- CrNbSe4, 2D sheet: HSE03 largest spin moment on one atom 3.073 μB
- FeO6Pb2Ta [No. 25], (010) biaxial strain, ε = +2%: rSCAN (remark: not the ground state) largest spin moment on one atom 4.119 μB [observed: unstrained FeO6Pb2Ta (alloy, R3m): ordered moment = 3.08 μB (for Fe, 10 K, neutron powder diffraction)]
- CrNiO4 [No. 63], +1% [100] uniaxial strain, lateral dimensions fixed: DFT-PBEsol largest spin moment on one atom 1.395 μB, energy relative to the unstrained cell 0.649 meV/atom, uniaxial stress, positive in tension 2.352 GPa
- YFe2Al3 [P6/mmm]: DFT-PBE largest spin moment on one atom 1.600 μB
- Mn2Ni3O8 [No. 12]: PBE+U largest spin moment on one atom 3.300 μB
- Mn2SeTe [P-6m2]: revPBE largest spin moment on one atom 4.063 μB
- GdInN2 [No. 166]: WC largest spin moment on one atom 6.900 μB
- La3RuAl2O9 [Cmmm]: hybrid DFT (HSE06) (remark: doubtful) largest spin moment on one atom 0.466 μB
- CaFe2Ga3 [Cmcm]: DFT-PBE largest spin moment on one atom 1.760 μB
- Li5VO5 [C2/c]: PBE+U largest spin moment on one atom 0.000 μB
- Mn3NiO7 [No. 148]: PBE+U largest spin moment on one atom 3.160 μB
- MoSe3Y [No. 156], (0001) biaxial strain, ε = +3.6%: hybrid DFT (HSE06) largest spin moment on one atom 1.958 μB
- rhombohedral CrCl3 [R-3]: LDA+U largest spin moment on one atom 3.050 μB [observed: ordered moment = 2.86 μB (for Cr, at 5.5 K, by neutron diffraction, on a single crystal)]
- Ag2Mn2Si2O7 [Ama2]: PBE+U largest spin moment on one atom 4.590 μB
- spiroffite-type Co2O8Te3: DFT (r2SCAN) largest spin moment on one atom 2.680 μB
- Ag4CoO3 [No. 9]: DFT (r2SCAN) largest spin moment on one atom 2.560 μB
- Cu3Al3VO8 [R-3m]: PBE+U largest spin moment on one atom 1.810 μB
- BaGe3MnO9 [No. 188]: DFT (r2SCAN) largest spin moment on one atom 2.860 μB
- Mn2SSe [No. 21], [001], [100] shear strain component = +3.38%: hybrid DFT (HSE06) largest spin moment on one atom 4.396 μB
- MnHg2S3 [I-4m2], +0.5% biaxial strain in the (100) plane: DFT-PBE largest spin moment on one atom 4.288 μB
- FeP2S6V [No. 5], pressurized to 4 GPa: DFT (r2SCAN) largest spin moment on one atom 3.205 μB
- Cr3Fe2LiO8 [No. 160]: PBE+U largest spin moment on one atom 4.280 μB
- AlCr4CuS8 [No. 216]: DFT-PBE largest spin moment on one atom 2.985 μB [observed: ordered moment = 2.2 μB (for Cr, 2 K, powder neutron diffraction)]
- MoS6TaZr, 2D sheet: hybrid DFT (HSE06) largest spin moment on one atom 2.099 μB